crystal  symmetry  case  method  remark  heat of formation [eV atom⁻¹]  experiment
Cu7Pb  I4/mmm  -  DFT-r2SCAN  -  0.1  -
BaBiSbO6  P312  -  DFT-HSE06  -  -1.7  -
BaHfAs2  P6_3/mmc  -  DFT-PBEsol  -  -1.1  -
Ni4PtAl5  P4/mmm  -  DFT-PBEsol  -  -0.7  -
B6AlPSb6  Imm2  -  DFT-HSE06  doubtful: it includes the strain energy of another functional's geometry  0.2  -
SnGe3SSe3  I4mm  -  DFT-PBEsol  -  -0.3  -
Pb5Sn2Te7  Immm  -  PET-MAD-S 1.6 (machine-learned potential)  -  -0.5  -
Cr7Ge  Pm-3  -  RPA@r2SCAN  -  0.0  -
Hf3Ge4  Cmcm  -  MACE-MPA-0 (machine-learned potential)  -  -0.5  -
Ta7Pd6  R-3m  -  DFT-r2SCAN  -  -0.2  -
BaYCuTe3  Cmcm  -  WC  -  -1.2  -
RbAuS2O8  P-1  -  DFT (LDA)  doubtful: it includes the strain energy of another functional's geometry  -1.6  -
C6H4ClAs3  P-1  -  rVV10  -  0.3  -
Co4Au  I4/m  spins ferromagnetic  DFT-r2SCAN  -  0.1  -
Nb2Mn2FeAl  Cmcm  -  DFT-HSE06  doubtful: it includes the strain energy of another functional's geometry  0.2  -
Y4GaScN6  C2/m  -  DFT-HSE06  -  -1.5  -
BaSrGa4  P2/m  -  DFT-r2SCAN  -  -0.6  -
CoNi  Pm-3m  -  DFT-HSE06  doubtful: it includes the strain energy of another functional's geometry  0.0  -
YLuTa2O8  I-4  -  MACE-MPA-0 (machine-learned potential)  -  -3.4  -
BaOsF6  R-3m  -  SCAN+rVV10  doubtful: it includes the strain energy of another functional's geometry  -2.8  -
YScC3N6  Cm  -  PET-OMat-S (machine-learned potential)  -  -0.8  -
K4Pb4As2SbP  Cm  -  LAK  doubtful: it includes the strain energy of another functional's geometry  -0.4  -
W2S3Se  R3m  R3m site ordering, fraction of unlike pairs = 15%  r2SCAN+D3(BJ)  -  -0.9  -
RhBi2  C2/m  -  DFT-HSE06  -  -0.3  -
CePtPO  P4/nmm  -  DFT-PBEsol  -  -2.0  -
indium monoselenide  P6_3/mmc  starting from the wurtzite structure  rVV10  -  -0.3  InSe (R3m): formation enthalpy -118 kJ/mol (at 298 K)
SiCP2  P1  -  DFT-PBEsol  -  0.2  -
Pd5Zn4Al  P4/mmm  -  PET-OMAD-S (machine-learned potential)  -  -0.6  -
CoIr2Ni3GeSi5  Pmm2  -  DFT-PBEsol  -  -0.5  -
AsTe  Cmcm  -  SevenNet-l3i5 (machine-learned potential)  doubtful: it includes the strain energy of another functional's geometry  0.2  -
MgHg3S2Se2  Fmm2  -  DFT-HSE06  -  -0.6  -
C6H7NO3  P2_1/m  -  rVV10  -  -0.4  -